DFT results

Calculations on HgCd2O3 (space group R-3m) with ensemble Monte Carlo (on r2SCAN's valleys corrected by HSE06) (remark: with imaginary phonons left out, with the atoms held under strain) yield a fall of the electrons' velocity between the field of its maximum and twice that field at 600 K of 37 %, a maximum drift velocity of electrons at 600 K of 1.647 10⁷ cm/s, a field at which electrons reach 90% of their maximum velocity at 600 K of 120 kV/cm, an electron mobility along the field by Monte Carlo at 600 K of 130 cm²/(V s), a field at the electrons' peak velocity at 600 K of 150 kV/cm and a mean energy of electrons at 100 kV/cm and 600 K of 0.173 eV. With HSEsol, we obtain for SmAgO2 (space group R-3m) (remark: 4f levels left out) a calculated least direct gap of 4.10 eV and a calculated band gap with spin-orbit coupling of 3.89 eV. With derived from AMSET without the carriers' screening of phonons (r2SCAN's bands fitted to HSE06's, with spin-orbit coupling), and from the phonons' Boltzmann equation (r2SCAN+rVV10), we obtain for YAgTe2 (space group P-421m) a peak figure of merit with electrons at 600 K for the lattice scaled from 300 K of 0.83. Calculations on a (001)-oriented CsMg4P3 surface (space group P4/mmm) with r²SCAN (remark: may be polar) yield a surface energy of 0.70 J/m². Calculations on Sr2SnS4 (space group Ama2) with HSE06 yield a calculated band gap of 3.65 eV. With r2SCAN, with independent particles, we obtain for GdCdGa (space group P-62m) a film's extinction coefficient k at 193 nm of 2.07 and a film's refractive index n at 193 nm of 1.11. With r2SCAN+U, we obtain for ZnMnTi2O6 (space group R3) a calculated least direct gap of 2.30 eV. With HSE06, we obtain for Na2Ca3I8 (space group R-3m) an electronic permittivity of 3.10, a lowest optical vibration at Γ of 31 cm⁻¹ and a highest vibration at Γ, with the longitudinal shift of 218 cm⁻¹. With harmonic phonons (r2SCAN+U, with PBEsol's Born charges), we obtain for Gd3CuO6 (space group P-1) a lowest phonon among the waves that double the cell (negative if imaginary) by r2SCAN+U of -34 cm⁻¹, a highest phonon at Γ without the LO shift by r2SCAN+U of 629 cm⁻¹, a most imaginary phonon (negative, or 0 if there is none) by r2SCAN+U of -34 cm⁻¹, a lowest optical phonon at Γ (negative if imaginary) by r2SCAN+U of 73 cm⁻¹ and a top of the phonon spectrum by r2SCAN+U of 648 cm⁻¹. Calculations on BeZnSi2P4 (space group I-4) with a photodiode's simulation (drift-diffusion, with HSE06's gap and carriers and r2SCAN's spectrum) (remark: for evenly absorbed light, since the calculation absorbs none) yield a photodiode bandwidth of 82.26 GHz and a saturation current density of 36501.3 A/cm². Calculations on TlSb (space group C2/m) with r²SCAN yield a density of 8.20 g/cm³, an energy above competing phases of 25 meV/atom, a cohesive energy of 2.32 eV/atom and a states at Fermi level of 0.27 per eV per atom. With r²SCAN, we obtain for ScNi4Si2 (space group P42/mnm) an energy of formation of -0.66 eV per atom. Calculations on a (101)-oriented ScCo2Sn2 surface (space group Pmmn) with r²SCAN yield a surface energy of 1.25 J/m². With r2SCAN+rVV10, we obtain for Cu6Zn3As4S12 (space group P1) a shear modulus of 31 GPa and a Young's modulus of 82 GPa. Calculations on CaHgSi2P4 (space group I-4) with r2SCANh yield a net moment of 0.00 μB per atom. Calculations on Y3InSe6 (space group R3) with r²SCAN yield a shear modulus of 21 GPa and a Young's modulus of 58 GPa. With r²SCAN, we obtain for Cu7Ge (space group Fm-3m) a volume of 11.9 Å³ per atom. With r2SCAN with independent particles and HSE06's gap, we obtain for orthorhombic yttrium tungstate (space group Pbcn) a Abbe number of 36.8, a spread of the onset of absorption between polarisations of 0.04 eV, an electronic permittivity by independent particles of 2.87, a limiting solar efficiency of a film 500 nm thick of 0.0 % and an absorption coefficient at 589 nm of 0.00 per μm. Calculations on Na2CuIn3 (space group Cm) with r²SCAN yield an energy of formation of -0.14 eV per atom. With r2SCAN+rVV10, for the best-conducting or the mean polarisation, we obtain for MnNi6As (space group P4/mmm) (remark: above a zero of ε1 at 0.72 eV that is too damped to count) an energy of the lowest plasmon for the best-conducting or the mean polarisation of 17.16 eV. With PBE0, we obtain for Sr2La2O5 (space group Cmcm) a volume of 17.4 Å³ per atom. With HSE06+D3, we obtain for indium(II) selenide (space group R3m) an electronic permittivity of 7.32, a lowest optical vibration at Γ of 42 cm⁻¹ and a highest vibration at Γ, with the longitudinal shift of 237 cm⁻¹. When it is measured, the electronic permittivity is 7.4 (in the basal plane). Calculations on Ag2CdSiS4 (space group I-4) with HSE06 yield a calculated band gap of 2.38 eV. Experiment gives Ag2CdSiS4 (Pmn21) a band gap of 2.56 eV (powder, diffuse reflectance). With r2SCAN+rVV10, we obtain for GeSi2Te6 (space group C2/c) a density of 4.99 g/cm³, an energy above competing phases of 59 meV/atom and a cohesive energy of 3.20 eV/atom.